Task: estimate the PBEsol+DMFT result for v(Ni)^0 in Y2CoNiB2N2 in P-4m2 (cell size N_atoms = 32).
Answer: max. long-lived d moment (PM state) 0.130 μ_B and highest instantaneous on-site magnetic moment of the d electrons 1.429 μ_B

Q: What does GGA-PBEsol give for MgAuO2 in Cmmm?
A: The DOS within ~0.4 eV of E_F is 0.249 states/eV per atom, the Voigt–Reuss–Hill shear modulus is 55.78 GPa, the Young's modulus (Voigt–Reuss–Hill average) is 148.6 GPa, the Poisson's ratio (Voigt–Reuss–Hill average) is 0.332, the longitudinal wave speed c_L in a polycrystal is 5.015 km s⁻¹ and the isotropic aggregate V_S is 2.514 km s⁻¹.

Q: What does r²SCAN give for a (1 0 0) slab of RbO8 in C2/m (10.5 Å thick layer)?
A: The DOS within ~0.2 eV of E_F is 0.373 states/eV per atom.

Q: What does r²SCAN give for I(S) (site 3 of 6) in Bi3InS6 in Cm (1 in every 18 substituted) (remark: doubtful: it includes the strain energy of another functional's geometry)?
A: The ΔE_sub is 0.67 eV.

Task: estimate the r²SCAN result for LuAlTa2O8 in P2 (remark: doubtful: the cell and its end members may not have kept one structure).
Answer: enthalpy of mixing ΔH_mix from the P2/c end members LuTaO4 and AlTaO4 58.25 meV atom⁻¹

Task: estimate the r²SCAN result for a (1 1 0) slab of W3GeSi5 in I4mm (4.6 Å thick layer).
Answer: mean nearest-neighbour distance 2.527 Å, distance between the top and bottom atomic planes of the slab 3.005 Å and shortest interatomic distance 2.503 Å

Q: What does r2SCAN+SOC give for a (0 1 0) slab of Zr2S3 in C2/m (21.4 Å thick layer)?
A: The E_vac − E_F is 4.10 eV.

Q: What does r²SCAN give for the (010) surface of Mg2Zn2Se3Te in Cm (10.4 Å film)?
A: The theoretical bandgap is 2.71 eV.

Q: What does LDA give for a (0 1 0) slab of Cs2BaI4 in C2/m (10.1 Å thick layer) (remark: doubtful: it includes the strain energy of another functional's geometry)?
A: The specific surface energy is 0.22 J/m^2.

Q: What does HSEsol give for Ir3Sn7 in Im-3m?
A: The DOS within ~0.4 eV of E_F is 0.112 states/eV per atom.

Task: estimate the HSE result for a neutral Se interstitial in PdTeSe in P21/m (48-atom cell, from the pure elements) (remark: doubtful: it includes the strain energy of another functional's geometry).
Answer: energy of formation 2.46 eV

Task: estimate the r²SCAN result for YNiAl3 in Pnma.
Answer: lattice parameter a 8.114 Å, b-axis length 4.026 Å, lattice parameter c 10.60 Å, density 4.382 g cm⁻³, mean nearest-neighbour distance 2.523 Å and shortest interatomic distance 2.340 Å
In experiments on it, a = 8.153 Å (polycrystal, X-ray powder diffraction, on the paper's own axes).